Calculated properties

Compound  Symmetry  System  Functional  Remark  Result  observed
FeNi₃Al₄  P4/mmm  +2.4% biaxial strain parallel to (100)  GGA-PBEsol  -  lowest optical phonon at the zone centre (negative if imaginary) 117.0 cm⁻¹  -
BeZn₂S₂Te  P3m1  -  GGA-PBEsol  -  volume 20.2 Å³ per atom  -
CdI2-type hafnium disulfide  -  +1.5% biaxial strain parallel to (0001)  rev-vdW-DF2  -  energy relative to the unstrained cell 4.775 meV/atom; mean in-plane stress, positive in tension 2.386 GPa  -
Sc2S  P4/nmm  -0.75% biaxial strain in the (100) plane  GGA-PBEsol  -  density of states within about 0.2 eV of the Fermi level 0.824 states/eV per atom; energy relative to the unstrained cell 0.738 meV/atom; mean in-plane stress, positive in tension -0.877 GPa  -
CrMo3Ru2  R-3m  -  GGA-PBEsol  -  formation energy 0.29 eV per atom  -
LaMnSi₂  Cmcm  -  SOGGA  -  density of states within about 0.2 eV of the Fermi level 0.418 states/eV per atom; spin polarisation near the Fermi level -19.10 %; largest spin moment on one atom 1.874 μB  ordered moment 2.07 μB (for Mn, 2 K, neutron powder diffraction)
Rh₃Sn  I4/mmm  -2% biaxial strain parallel to (100)  r²SCAN  -  lattice constant c 7.441 Å; density 11.96 g/cm³; mean distance to the nearest neighbour 2.695 Å; shortest distance from Sn to its first shell of neighbours 2.692 Å; longest distance from Sn to its first shell of neighbours 2.825 Å; strain normal to the (100) plane 2.276 %  -
GaZrN₂  C2/m  -  vdW-DF3-opt2  -  volume 11.5 Å³ per atom  -
VPt₅  P4/mmm  -  WC  -  theoretical band gap 0.00 eV  -
palladium  -  uniaxial [111] strain of +1.6%, laterally clamped  GGA-PBEsol  -  theoretical band gap 0.00 eV  unstrained Pd (Fm-3m): band gap 0 eV (a metal, no gap)
Mo2RhCo  Pmmm  +2.4% uniaxial strain along [001]  r²SCAN  -  longest distance from Co to its first shell of neighbours 2.742 Å; mean transverse strain -0.556 %  -
TaPt3  Pm-3m  -  PET-OMat-S (machine-learned potential)  -  longitudinal speed of sound in a polycrystal 4.260 km/s; transverse speed of sound in a polycrystal 1.740 km/s; elastic Debye temperature 233.1 K  -
BeHgZn₂S₄  R3m  -  r²SCAN  -  hole mass (harmonic mean over directions) 0.535 m_e  -
Cs₃Ag₃P₂  R3̄m  -  PET-OMat-S (machine-learned potential)  -  shear modulus (Hill average) 3.99 GPa; Young's modulus (Hill average) 11.12 GPa; elastic constant C11 23.70 GPa; elastic constant C12 9.67 GPa; elastic constant C13 15.28 GPa; elastic constant C33 38.12 GPa  -
scandium arsenate  Cmmm  -  HSEsol  -  theoretical band gap 2.54 eV  -
Zn₂HfO₄  C2/m  +1% biaxial strain parallel to (010), zero out-of-plane strain  HSE  -  theoretical smallest direct gap 4.469 eV; energy relative to the unstrained cell 2.685 meV/atom; mean in-plane stress, positive in tension 3.298 GPa  -
Zr₂NbCo₆Sn₃  Immm  -  PET-OMat-S (machine-learned potential)  -  formation energy -0.31 eV per atom  -
Li₂ScO₂F  P3̄m1  -  GGA-PBEsol  doubtful  hole mass (harmonic mean over directions) 1.050 m_e  -
half-Heusler LiZnAs  F-43m  +2% uniaxial strain along [110]  M11  -  theoretical band gap 5.54 eV  unstrained LiZnAs (F-43m): band gap 1.5 eV (direct)
YGa4ScN6  P3m1  -  WC  -  electron effective mass 0.21 electron masses  -
CN₆O  Pnma  -  r²SCAN+D3(BJ)  without LO-TO splitting  highest zone-center phonon 2282 cm⁻¹  -
n = 2 Ruddlesden–Popper Sr₃Ti₂O₇  -  -  GGA-PBEsol  doubtful: two programs disagree under PBEsol  static dielectric constant 130.7  static permittivity 57.9 (ceramic, at 2.5 GHz)
Zr₂PtSi₂  Immm  -  HSE12  -  theoretical band gap 0.00 eV  -
gold(III) bromide  P1̄  -  HSE06+D3  -  lattice constant a 6.549 Å; lattice constant b 6.583 Å; lattice constant c 6.770 Å; density 5.471 g/cm³; mean distance to the nearest neighbour 2.421 Å; shortest distance from Au to its first shell of neighbours 2.401 Å  -